First-principles data

At the r²SCAN level, Pb₃Nb₂O₈ (No. 5) (remark: doubtful) shows an electron effective mass of 1.11 electron masses.
At the LDA level, InGaSb2 (P3m1) (-3% biaxial strain in the (10-10) plane, other dimensions held) shows an energy relative to the unstrained cell of 22.54 meV/atom and a mean in-plane stress, positive in tension of -4.190 GPa.
Experiment gives unstrained BaGe (Cmcm) a volume of 32.45 Å³/atom (diffraction). At the PBE level, BaGe (No. 63) (ε_[001] = -2%, uniaxial) shows a volume of 33.5 Å³ per atom.
According to MACE-MPA-0 (machine-learned potential), Ag₃In₃SnSb (No. 25) (remark: without LO-TO splitting) has a highest zone-center phonon of 135 cm⁻¹.
At the PBEsol level, LiHS (No. 40) (shear strain of +2.25% between the [001] and [010] directions) shows a static dielectric constant of 5.4.
According to PBE+U, K2Bi2Cr2O7 (C2/m) has a magnetic moment of 0.00 μB per atom.
According to rev-vdW-DF2, Ge₂BiSb₃Te₈ (No. 6) ((001) in-plane biaxial strain of +0.75%) has a volume of 31.8 Å³ per atom.
According to SevenNet-l3i5 (machine-learned potential), GaAlAsSb (No. 156) has an elastic constant C44 of 21.29 GPa.
According to PET-OMat-S (machine-learned potential), RuWO₅ (No. 38) has a volume of 13.4 Å³ per atom.
According to HSE06, a 2D sheet of SnSb₂Te₄ (in-plane ε_xx = ε_yy = +2.4%) has an ionization energy of 5.39 eV.
According to SCAN, Al₂PAs (No. 160) has a calculated band gap of 1.72 eV.
At the PBEsol level, AgIn (No. 187) ((0001) in-plane biaxial strain of +1.5%) shows a lowest optical phonon at the zone centre (negative if imaginary) of 75.41 cm⁻¹.
At the bond-order (force field) level, wurtzite GaAs (No. 186) (shear strain of +6.75% between the [112̄0] and [11̄00] directions) shows an energy relative to the unstrained cell of 13.21 meV/atom and a shear stress of 2.749 GPa.
According to PET-OMAD-S (machine-learned potential), LuLaRu₆Si₄ (No. 191) (-3% biaxial strain parallel to (0001), zero out-of-plane strain) has an energy relative to the unstrained cell of 37.22 meV/atom and a mean in-plane stress, positive in tension of -13.49 GPa.
According to PBEsol, Li₇HfO₆ (No. 146) has a volume of 9.5 Å³ per atom.
According to PBE, LaTaO₄ (No. 115) (lattice fixed to that of LuTaO₄) has an electron effective mass of 0.79 electron masses.
According to PET-OMAD-S (machine-learned potential), Sn3SiO8 (C2/m) (-0.5% biaxial strain in the (001) plane) has an energy relative to the unstrained cell of 0.508 meV/atom and a mean in-plane stress, positive in tension of -1.500 GPa.
According to WC, HfTi₃O₈ (No. 8) ((001) in-plane biaxial strain of -3.6%) (remark: doubtful) has a hole mass (harmonic mean over directions) of 3.485 m_e.
According to PET-MAD-S 1.6+D3(BJ) (machine-learned potential), ZrNF (No. 216) (remark: without LO-TO splitting) has a highest zone-center phonon of 544 cm⁻¹.
At the LDA level, RuPt (No. 166) shows a volume of 13.9 Å³ per atom.
At the MACE-MPA-0 (machine-learned potential) level, KMgHBr₂ (No. 47) shows a formation energy of -1.26 eV per atom.
At the LDA level, tetragonal CsO₂ (No. 139) (+2% biaxial strain parallel to (001), zero out-of-plane strain) shows a lowest optical phonon at the zone centre (negative if imaginary) of 131.3 cm⁻¹.
According to SevenNet-0+D3(BJ) (machine-learned potential), In₈P₅As₃ (No. 6) has a formation energy of -0.17 eV per atom.
At the PBEsol level, RuMoN2 (R-3m) (at 4 GPa) shows a volume of 9.5 Å³ per atom.